## GeSi2O6 (space group C2), -2.4% uniaxial strain along [001]
DFT-PBE results
a-axis lattice constant: 8.876 Å
lattice constant b: 5.023 Å
c: 5.442 Å
calculated density: 3.078 g cm⁻³
mean nearest-neighbor separation: 1.644 Å
average transverse strain: 0.565 %

## WMoO6 (space group P4/mmm), at 5 GPa
DFT-PBE results
a-axis lattice constant: 3.793 Å
c: 7.586 Å
calculated density: 5.717 g cm⁻³
mean nearest-neighbor separation: 1.895 Å
d_min(Mo–first shell): 1.892 Å
distance from molybdenum to the furthest atom in its first coordination sphere: 1.897 Å

## ordered Sn₀.₅Si₀.₅O₂ (space group P2₁), at 5 GPa
DFT-PBEsol results
a-axis lattice constant: 4.043 Å
lattice constant b: 4.054 Å
c: 8.563 Å
calculated density: 4.989 g cm⁻³
mean nearest-neighbor separation: 1.779 Å
d_min(Si–first shell): 1.642 Å

## BaTiO3 (space group Amm2), +1.5% uniaxial strain along [100]
DFT-PBE results
a-axis lattice constant: 4.039 Å
lattice constant b: 5.739 Å
c: 5.776 Å
calculated density: 5.784 g cm⁻³
mean nearest-neighbor separation: 2.077 Å
d_min(Ti–first shell): 1.858 Å
measured: BaTiO3 (Amm2): a = 3.99, b = 5.669, c = 5.682 Å (diffraction, on the paper's own axes); unstrained BaTiO3 (phase not stated): density 6.02 g/cm³ (with 0.45 wt% Fe2O3)

## ScGa2AlN4 (space group Pm), +2% uniaxial strain along [010]
DFT-PBE results
a-axis lattice constant: 5.226 Å
lattice constant b: 3.333 Å
c: 5.643 Å
calculated density: 4.517 g cm⁻³
mean nearest-neighbor separation: 1.953 Å
d_min(Al–first shell): 1.889 Å

## Hf₃Zr₄Sn (space group Pmm2)
DFT-PBE results
a-axis lattice constant: 3.230 Å
lattice constant b: 10.20 Å
c: 5.537 Å
calculated density: 9.274 g cm⁻³
mean nearest-neighbor separation: 3.133 Å

## ordered SnS₀.₂₅Te₀.₇₅ (space group Pm)
DFT-PBEsol results
a-axis lattice constant: 7.552 Å
lattice constant b: 4.355 Å
c: 7.634 Å
calculated density: 6.244 g cm⁻³
mean nearest-neighbor separation: 2.939 Å
β (conventional cell): 109.5 degrees

## cubic perovskite CsGeBr₃
DFT-r2SCAN results
a-axis lattice constant: 5.556 Å
calculated density: 4.311 g cm⁻³
mean nearest-neighbor separation: 3.008 Å

## MnCoPd₂ (space group Pmmm), -1.2% biaxial strain in the (100) plane
DFT-PBE results
a-axis lattice constant: 2.797 Å
lattice constant b: 3.677 Å
c: 5.400 Å
calculated density: 9.768 g cm⁻³
mean nearest-neighbor separation: 2.658 Å
d_min(Mn–first shell): 2.691 Å

## rock-salt CaSe
DFT-PBE results
a-axis lattice constant: 5.963 Å
calculated density: 3.729 g cm⁻³
mean nearest-neighbor separation: 2.982 Å
d_min(Se–first shell): 2.982 Å
distance from selenium to the furthest atom in its first coordination sphere: 2.982 Å
measured: a = 5.91 Å (rocksalt), density 3.82 g/cm³

## Bi4O4TeSe (space group Cmmm), -1% uniaxial strain along [010]
DFT-r2SCAN results
a-axis lattice constant: 5.593 Å
lattice constant b: 12.43 Å
c: 5.594 Å
calculated density: 9.448 g cm⁻³
mean nearest-neighbor separation: 2.538 Å
d_min(Te–first shell): 3.364 Å

## PtAl₂ (space group I4/mmm), -1% biaxial strain in the (001) plane
DFT-PBE results
a-axis lattice constant: 3.376 Å
c: 7.950 Å
calculated density: 9.127 g cm⁻³
mean nearest-neighbor separation: 2.611 Å
d_min(Pt–first shell): 2.689 Å
distance from platinum to the furthest atom in its first coordination sphere: 2.712 Å
measured: unstrained PtAl2 (Fm-3m): density 7.963 g/cm³ (X-ray)

## HoCo2S4 (space group P4/nbm)
DFT-PBE results
a-axis lattice constant: 6.871 Å
c: 5.542 Å

## TlGa2P3 (space group I-4m2)
DFT-PBE results
a-axis lattice constant: 4.012 Å
c: 17.25 Å
calculated density: 5.222 g cm⁻³
mean nearest-neighbor separation: 2.436 Å

## ordered Ba₀.₅Sr₀.₅PbO₃ (space group P4/mmm)
DFT-PBEsol results
a-axis lattice constant: 6.015 Å
c: 4.251 Å
calculated density: 7.939 g cm⁻³
mean nearest-neighbor separation: 2.299 Å

## Ga3P2N (space group Cmc21), +2.4% uniaxial strain along [001]
DFT-PBEsol results
a-axis lattice constant: 10.82 Å
lattice constant b: 6.209 Å
c: 6.047 Å
calculated density: 4.662 g cm⁻³
mean nearest-neighbor separation: 2.102 Å
d_min(Ga–first shell): 1.970 Å

## Ti₂TaWN₄ (space group P3m1), +3% biaxial strain in the (0001) plane
DFT-PBEsol results
a-axis lattice constant: 2.964 Å
c: 10.99 Å
calculated density: 10.26 g cm⁻³
mean nearest-neighbor separation: 2.165 Å
d_min(N–first shell): 2.147 Å
distance from nitrogen to the furthest atom in its first coordination sphere: 2.253 Å

## Pb₂TiSnO₆ (space group P4/mmm), at 15 GPa
DFT-PBE results
a-axis lattice constant: 3.952 Å
c: 7.860 Å
calculated density: 9.156 g cm⁻³
mean nearest-neighbor separation: 2.104 Å

## Cd₂As₃I (space group C2/c)
DFT-PBEsol results
a-axis lattice constant: 8.408 Å
lattice constant b: 9.568 Å
c: 7.957 Å
calculated density: 6.091 g cm⁻³
mean nearest-neighbor separation: 2.588 Å
β (conventional cell): 100.9 degrees
measured: a = 8.436, b = 9.594, c = 7.952 Å (diffraction structure refinement, on the paper's own axes)

## CoNi3Ge2Si2 (space group Pm), -0.8% biaxial strain in the (010) plane
DFT-PBE results
a-axis lattice constant: 5.323 Å
lattice constant b: 3.327 Å
c: 5.777 Å
calculated density: 7.083 g cm⁻³
mean nearest-neighbor separation: 2.311 Å
d_min(Si–first shell): 2.266 Å

## Na₆Ni₂O₅ (space group P4₂/mnm)
PBE+U results
a-axis lattice constant: 6.057 Å
c: 10.80 Å

## GaAlNSb (space group R3m)
rev-vdW-DF2 results
a-axis lattice constant: 3.161 Å
c: 25.75 Å
calculated density: 5.198 g cm⁻³
mean nearest-neighbor separation: 2.121 Å

## Ag₂MnFeO₃ (space group P2₁2₁2₁)
PBE+U results
a-axis lattice constant: 6.425 Å
lattice constant b: 6.648 Å
c: 10.18 Å

## ScGaAl2N4 (space group Cm), at 7.5 GPa
DFT-PBE results
a-axis lattice constant: 11.69 Å
lattice constant b: 3.202 Å
c: 5.547 Å
calculated density: 4.084 g cm⁻³
mean nearest-neighbor separation: 1.910 Å
d_min(Al–first shell): 1.865 Å

## HfZrSi2O8 (space group I-4m2), +4.5% biaxial strain in the (001) plane
DFT-PBEsol results
a-axis lattice constant: 6.904 Å
c: 5.846 Å
calculated density: 5.409 g cm⁻³
mean nearest-neighbor separation: 1.747 Å
d_min(Zr–first shell): 2.224 Å
distance from zirconium to the furthest atom in its first coordination sphere: 2.240 Å

## ordered Sn₀.₅Ge₀.₅O₂ (space group Cmmm), +1.5% uniaxial strain along [100]
DFT-PBEsol results
a-axis lattice constant: 6.547 Å
lattice constant b: 6.574 Å
c: 3.039 Å
calculated density: 6.483 g cm⁻³
mean nearest-neighbor separation: 1.941 Å
d_min(Ge–first shell): 1.911 Å

## BaSrTiSnO₆ (space group Pmmm)
DFT-PBEsol results
a-axis lattice constant: 4.026 Å
lattice constant b: 5.661 Å
c: 5.684 Å
calculated density: 6.250 g cm⁻³
mean nearest-neighbor separation: 2.145 Å

## ordered IrPtGe₀.₅Si₁.₅ (space group Pm), +3% uniaxial strain along [100]
DFT-r2SCAN results
a-axis lattice constant: 5.646 Å
lattice constant b: 3.552 Å
c: 6.064 Å
calculated density: 12.72 g cm⁻³
mean nearest-neighbor separation: 2.414 Å
d_min(Ir–first shell): 2.387 Å

## ordered Hf₁.₅Ti₁.₅C₂ (space group P3m1)
DFT-r2SCAN results
a-axis lattice constant: 3.187 Å
c: 15.76 Å
calculated density: 8.714 g cm⁻³
mean nearest-neighbor separation: 2.163 Å
d_min(Hf–first shell): 2.190 Å
distance from hafnium to the furthest atom in its first coordination sphere: 2.326 Å

## K6Si2O7 (space group P21/c), +0.8% uniaxial strain along [010]
DFT-r2SCAN results
a-axis lattice constant: 6.422 Å
lattice constant b: 8.942 Å
c: 10.83 Å
calculated density: 2.625 g cm⁻³
mean nearest-neighbor separation: 2.058 Å
d_min(Si–first shell): 1.625 Å

## ordered Sc₀.₅Al₀.₅N (space group R-3m), +1.2% biaxial strain in the (10-10) plane
DFT-PBE results
a-axis lattice constant: 3.043 Å
c: 30.14 Å
calculated density: 4.085 g cm⁻³
mean nearest-neighbor separation: 2.128 Å
d_min(Al–first shell): 2.077 Å
distance from aluminum to the furthest atom in its first coordination sphere: 2.141 Å

## AgCrS₂ (space group R3m), spins ferromagnetic
DFT-PBEsol results
a-axis lattice constant: 3.475 Å
c: 19.99 Å
calculated density: 5.338 g cm⁻³
mean nearest-neighbor separation: 2.374 Å
measured: AgCrS2 (rhombohedral, R3m): a = 3.498, c = 20.537 Å (300 K, hexagonal setting, neutron powder diffraction)